{"compound": "Ga3Al2P3As2", "space_group": "Imm2", "method": "GGA-PBEsol", "volume [Å³ per atom]": 21.2}
{"compound": "Pd2PtTeS4Se", "space_group": "P1", "method": "optB88-vdW", "volume [Å³ per atom]": 20.1}
{"compound": "ordered CaSe0.8Te0.2", "space_group": "I4/m", "system": "-2% biaxial strain in the (001) plane", "method": "PET-OMAD-S+D3(BJ) (machine-learned potential)", "volume [Å³ per atom]": 24.3}
{"compound": "Mg3Hf3Cu3ZnIn2", "space_group": "Imm2", "method": "BEEF-vdW", "volume [Å³ per atom]": 18.5}
{"compound": "Sr2MgAlIn2 intermetallic", "space_group": "P1", "method": "vdW-DF3-opt2", "volume [Å³ per atom]": 28.3}
{"compound": "Rb2SeBr4", "space_group": "I4/mmm", "system": "+2% biaxial strain in the (110) plane", "method": "SevenNet-l3i5 (machine-learned potential)", "volume [Å³ per atom]": 42.5}
{"compound": "Li2AgPS4", "space_group": "I-42m", "method": "SevenNet-0 (machine-learned potential)", "volume [Å³ per atom]": 20.6}
{"compound": "AlBr2I", "space_group": "P-1", "system": "at 6 GPa", "method": "HSE06+D3", "volume [Å³ per atom]": 26.4}
{"compound": "zinc-blende ZnSe", "system": "+0.5% uniaxial strain along [110]", "method": "GGA-PBEsol", "volume [Å³ per atom]": 22.4, "lab value": "unstrained ZnSe (F-43m): volume = 22.55 Å³/atom (diffraction)"}
{"compound": "lutetium scandium boride Lu3ScB8", "space_group": "P6/mmm", "system": "-1% biaxial strain in the (11-20) plane", "method": "OFR2", "volume [Å³ per atom]": 10.6}
{"compound": "radium lanthanum molybdenum oxide Ra2LaMoO6", "space_group": "Fm-3m", "method": "GGA-PBEsol", "volume [Å³ per atom]": 16.1}
{"compound": "barium gold boride BaAu2B2", "space_group": "I4/mmm", "method": "MACE-MPA-0 (machine-learned potential)", "volume [Å³ per atom]": 20.2}
{"compound": "YCo2Zn", "space_group": "R3m", "method": "r²SCAN", "remark": "doubtful", "volume [Å³ per atom]": 17.2}
{"compound": "lead mercury zinc telluride PbHg2ZnTe4", "space_group": "Pmm2", "method": "HSE", "volume [Å³ per atom]": 36.4}
{"compound": "Mg2AuAg", "space_group": "Fm-3m", "system": "started as I4/mmm", "method": "GGA-PBEsol", "volume [Å³ per atom]": 17.4}
{"compound": "BaMgAg2Zn intermetallic", "space_group": "Imm2", "method": "HSE", "volume [Å³ per atom]": 25.4}